Calculated properties

Task: estimate the PET-MAD-S 1.6 (machine-learned potential) result for wurtzite zinc oxide (space group P63mc) (+1.5% biaxial strain in the (0001) plane) (remark: without LO-TO splitting).
Answer: highest zone-center phonon frequency 531 cm-1
In experiments on ZnO (P63mc), the highest zone-centre phonon is 552 cm⁻¹ (the silent B1 mode, at 10 K, by inelastic neutron scattering, on a single crystal).

Task: estimate the MACE-MPA-0 (machine-learned potential) result for LiMnNbO4 (space group Imma) (remark: not the ground state; without LO-TO splitting).
Answer: highest zone-center phonon frequency 639 cm-1

Q: What does MACE-MPA-0 (machine-learned potential) give for BaSrNb2O6 (space group P4/mmm) (remark: without LO-TO splitting)?
A: The highest zone-center phonon frequency is 557 cm-1.

Q: What does GGA-PBEsol give for NiSi2 (space group Fm-3m) (-3% uniaxial strain along [001]) (remark: without LO-TO splitting)?
A: The highest zone-center phonon frequency is 369 cm-1.

Q: What does MACE-MPA-0 (machine-learned potential) give for rutile-type manganese(II) fluoride (remark: without LO-TO splitting)?
A: The highest zone-center phonon frequency is 364 cm-1.
In experiments on it, the highest zone-centre phonon is 476 cm⁻¹ (rutile, single crystal, 298 K, B2g, highest Raman-active mode; infrared modes not listed, Raman scattering).

Task: estimate the rev-vdW-DF2 result for TaB (space group Fm-3m) (on the lattice of TaC) (remark: without LO-TO splitting).
Answer: highest zone-center phonon frequency 659 cm-1

Q: What does MACE-MPA-0 (machine-learned potential) give for CaLa2ZrO6 (space group P21/c) (remark: without LO-TO splitting)?
A: The highest zone-center phonon frequency is 622 cm-1.

Q: What does PET-OMAD-S (machine-learned potential) give for ordered Hg0.5Zn0.5S (space group Cm) (remark: without LO-TO splitting)?
A: The highest zone-center phonon frequency is 326 cm-1.

Q: What does PET-OMat-S (machine-learned potential) give for TiBiRu2O6 (space group R3) (remark: without LO-TO splitting)?
A: The highest zone-center phonon frequency is 572 cm-1.

Q: What does GGA-PBEsol give for HfNbN2 (space group P-6m2) (remark: without LO-TO splitting)?
A: The highest zone-center phonon frequency is 612 cm-1.

Task: estimate the r²SCAN result for GaBAs2 (space group P-4m2) (remark: without LO-TO splitting).
Answer: highest zone-center phonon frequency 615 cm-1

Q: What does PET-OMat-S (machine-learned potential) give for Hf2TaTiN4 (space group Cmmm) (remark: without LO-TO splitting)?
A: The highest zone-center phonon frequency is 573 cm-1.

Task: estimate the GGA-PBEsol result for zinc-blende mercury selenide (remark: without LO-TO splitting).
Answer: highest zone-center phonon frequency 123 cm-1
In experiments on it, the highest zone-centre phonon is 133 cm⁻¹ (90 K, Raman scattering).

Q: What does rSCAN give for ordered Ge0.75Si0.25 (space group P3m1) (remark: without LO-TO splitting)?
A: The highest zone-center phonon frequency is 401 cm-1.

Q: What does GGA-PBEsol give for a sheet of HfS2 (+1.5% biaxial strain in its plane) (remark: without LO-TO splitting)?
A: The highest zone-center phonon frequency is 321 cm-1.

Task: estimate the GGA-PBE result for hcp cobalt (space group P63/mmc) (remark: without LO-TO splitting).
Answer: highest zone-center phonon frequency 233 cm-1

Task: estimate the MEAM (force field) result for rock-salt titanium nitride (space group Fm-3m) (-1% uniaxial strain along [001]) (remark: without LO-TO splitting).
Answer: highest zone-center phonon frequency 579 cm-1

Task: estimate the PET-OMAD-S (machine-learned potential) result for VW4 (space group Fmmm) (remark: without LO-TO splitting).
Answer: highest zone-center phonon frequency 271 cm-1

Task: estimate the PET-MAD-S 1.6 (machine-learned potential) result for hexagonal tungsten disilicide (remark: without LO-TO splitting).
Answer: highest zone-center phonon frequency 431 cm-1
Experiment gives WSi2 (I4/mmm) a highest zone-centre phonon of 450 cm⁻¹ (film, Raman scattering).

Task: estimate the AM05 result for AuAgCd2Pb2 (space group F222) (remark: without LO-TO splitting).
Answer: highest zone-center phonon frequency 181 cm-1

Task: estimate the PET-OMat-S (machine-learned potential) result for In2AlGaP3As (space group Cm) (remark: without LO-TO splitting).
Answer: highest zone-center phonon frequency 409 cm-1

Task: estimate the GGA-PBEsol result for an ultrathin sheet of aluminum chloride (+1% biaxial strain in its plane) (remark: without LO-TO splitting).
Answer: highest zone-center phonon frequency 483 cm-1

Q: What does PET-OMat-S+D3(BJ) (machine-learned potential) give for HfSnS2Se2 (space group P2/m) (remark: without LO-TO splitting)?
A: The highest zone-center phonon frequency is 307 cm-1.

Task: estimate the GGA-PBEsol result for CuAu-type LiBi (at 1 GPa) (remark: without LO-TO splitting).
Answer: highest zone-center phonon frequency 283 cm-1

Task: estimate the GGA-PBEsol result for ordered In1.5Al0.5O3 (space group R3) (remark: without LO-TO splitting).
Answer: highest zone-center phonon frequency 621 cm-1

Q: What does GGA-PBE give for LuGa2AlO6 (space group R3) (remark: without LO-TO splitting)?
A: The highest zone-center phonon frequency is 659 cm-1.

Q: What does GGA-PBEsol give for TaNbIr2 (space group P4/mmm) (+1.6% biaxial strain in the (001) plane, other dimensions held) (remark: without LO-TO splitting)?
A: The highest zone-center phonon frequency is 215 cm-1.

Task: estimate the PET-OMAD-S (machine-learned potential) result for a sheet of SnO (remark: without LO-TO splitting).
Answer: highest zone-center phonon frequency 468 cm-1

Task: estimate the GFN1-xTB (tight binding) result for GaAl2As3 (space group I-4m2) (+2% uniaxial strain along [001]) (remark: without LO-TO splitting).
Answer: highest zone-center phonon frequency 353 cm-1

Task: estimate the GGA-PBEsol result for Li2MgZrO4 (space group I-4m2) (+1.6% uniaxial strain along [001]) (remark: without LO-TO splitting).
Answer: highest zone-center phonon frequency 537 cm-1

Q: What does GGA-PBEsol give for ordered CdSe0.5Te0.5 (space group P-4m2) (+2% biaxial strain in the (001) plane) (remark: without LO-TO splitting)?
A: The highest zone-center phonon frequency is 167 cm-1.

Q: What does DFT-LDA give for platinum(II) sulfide (space group P42/mmc) (remark: without LO-TO splitting)?
A: The highest zone-center phonon frequency is 486 cm-1.